Calculated properties

According to MS0, tetragonal Zr4N5 in I4/m ((001)-plane biaxial strain: +1.6%) has an electronic density of states near the Fermi level (within about 0.2 eV) of 0.217 states/eV per atom.

In experiments on unstrained PuSb (Fm-3m), the ordered moment is 0.63 μB (for Pu). At the r2SCAN level, rock salt plutonium antimonide ((001)-plane biaxial strain: +1.5%) shows an electronic density of states near the Fermi level (within about 0.2 eV) of 1.337 states/eV per atom, a ⟨vF⟩ of 1.528 10⁵ m/s, a spin polarization P close to the Fermi level of 98.01 %, a maximum spin magnetic moment on a single atom of 4.944 Bohr magnetons, an energy relative to the unstrained structure of -18.26 meV/atom and a mean in-plane normal stress in the tension-positive convention of 2.011 GPa.

At the WC level, hexagonal MoIr3 in P63/mmc ((0001)-plane biaxial strain: -0.5%) (remark: doubtful: the average over energy may be far from the value at the Fermi level itself, and can even change the other way) shows an electronic density of states near the Fermi level (within about 0.2 eV) of 0.592 states/eV per atom.

At the r2SCAN level, tetragonal Co4Ni3Ag in P-4m2 shows an electronic density of states near the Fermi level (within about 0.2 eV) of 0.936 states/eV per atom, a spin polarization P close to the Fermi level of -72.92 % and a maximum spin magnetic moment on a single atom of 1.956 Bohr magnetons.

When unstrained Fe2AlB2 (orthorhombic Fe2AlB2 type, Cmmm) is measured, the ordered moment is 1 μB (powder, for Fe, magnetometry). At the MS-PBEl level, Fe2AlB2 MAB phase (+3.6% uniaxial deformation along [100]) shows an electronic density of states near the Fermi level (within about 0.2 eV) of 0.224 states/eV per atom, a spin polarization P close to the Fermi level of 18.77 %, a maximum spin magnetic moment on a single atom of 1.480 Bohr magnetons, an energy relative to the unstrained structure of 13.21 meV/atom and a uniaxial stress σ (positive in tension) of 12.86 GPa.

According to OFR2, hexagonal Co4PdPt3 in P-6m2 (at the lattice parameters of Co4Ni3Pd) has an electronic density of states near the Fermi level (within about 0.2 eV) of 0.808 states/eV per atom, a spin polarization P close to the Fermi level of -60.09 % and a maximum spin magnetic moment on a single atom of 1.798 Bohr magnetons.

At the r2SCAN level, cubic CaNiO3 in Pm-3m (remark: doubtful) shows an electronic density of states near the Fermi level (within about 0.2 eV) of 0.597 states/eV per atom, a maximum spin magnetic moment on a single atom of 0.601 Bohr magnetons and a spin polarization P close to the Fermi level of -69.97 %.

At the HISS level, monoclinic Fe2Mn3Pd4 in C2/m (remark: not the ground state) shows an electronic density of states near the Fermi level (within about 0.2 eV) of 0.298 states/eV per atom, a spin polarization P close to the Fermi level of -24.72 % and a maximum spin magnetic moment on a single atom of 4.349 Bohr magnetons.

According to PBEsol+SOC, trigonal WTiSiC3 in P3m1 has an electronic density of states near the Fermi level (within about 0.2 eV) of 0.391 states/eV per atom.

According to AM05, Ge5Sn in Cmmm has an electronic density of states near the Fermi level (within about 0.2 eV) of 0.444 states/eV per atom.

In experiments on MnBiO3 (monoclinic perovskite, C2), the ordered moment is 3.2 μB (for Mn, 20 K, neutron powder diffraction). According to HSE06, cubic MnBiO3 in Pm-3m has an electronic density of states near the Fermi level (within about 0.2 eV) of 0.113 states/eV per atom, a spin polarization P close to the Fermi level of 62.19 % and a maximum spin magnetic moment on a single atom of 3.554 Bohr magnetons.

According to PBEsol, tetragonal In5CN4 in I4/m ((110)-plane biaxial strain: +2.25%) has an electronic density of states near the Fermi level (within about 0.2 eV) of 0.462 states/eV per atom, an energy relative to the unstrained structure of 10.94 meV/atom and a mean in-plane normal stress in the tension-positive convention of 6.129 GPa.

At the LDA level, tetragonal V2Pb in I4/mmm shows an electronic density of states near the Fermi level (within about 0.2 eV) of 0.716 states/eV per atom and a ⟨vF⟩ of 2.855 10⁵ m/s.

According to HSE06, Ta2HfC in P63/mmc (at 15 GPa) has an electronic density of states near the Fermi level (within about 0.2 eV) of 0.665 states/eV per atom.

According to mTASK, Ti4NiGaN2 in P-6m2 (-1% uniaxial strain along [1-100]) has an electronic density of states near the Fermi level (within about 0.2 eV) of 0.582 states/eV per atom.

According to HLE17, tetragonal ordered Mn2CoSi0.5Ge0.5 in P-4m2 has an electronic density of states near the Fermi level (within about 0.2 eV) of 0.841 states/eV per atom, a spin polarization P close to the Fermi level of -59.77 % and a maximum spin magnetic moment on a single atom of 3.533 Bohr magnetons.

According to SOGGA, tetragonal BaZnGa2Cd in I-4m2 has an electronic density of states near the Fermi level (within about 0.2 eV) of 0.405 states/eV per atom.

According to PBEsol, L12-ordered Fe3Pt (up-up-down magnetic order) (remark: doubtful) has an electronic density of states near the Fermi level (within about 0.2 eV) of 1.602 states/eV per atom, a spin polarization P close to the Fermi level of 36.70 % and a total energy with respect to the ferromagnetically initialised state of 94.36 meV per Fe atom.

At the MS0 level, monoclinic ZrNi3Ge2Si2 in Pm ([010], [100] shear strain component = +5.4%) shows an electronic density of states near the Fermi level (within about 0.2 eV) of 0.371 states/eV per atom.

According to PBEsol, tetragonal Fe2InO in I41/amd (remark: not the ground state) has an electronic density of states near the Fermi level (within about 0.2 eV) of 1.113 states/eV per atom and a maximum spin magnetic moment on a single atom of 2.121 Bohr magnetons.

At the TPSS level, cubic ZrAuF6 in Fm-3m shows an electronic density of states near the Fermi level (within about 0.2 eV) of 0.749 states/eV per atom.

According to TM, trigonal HgCuBrI in P3m1 has an electronic density of states near the Fermi level (within about 0.2 eV) of 0.954 states/eV per atom and a ⟨vF⟩ of 1.954 10⁵ m/s.

At the SCAN level, AsTe in Fm-3m shows an electronic density of states near the Fermi level (within about 0.2 eV) of 0.481 states/eV per atom and a ⟨vF⟩ of 16.28 10⁵ m/s.

According to r2SCAN, trigonal PtAlNi in P3m1 has an electronic density of states near the Fermi level (within about 0.2 eV) of 0.718 states/eV per atom.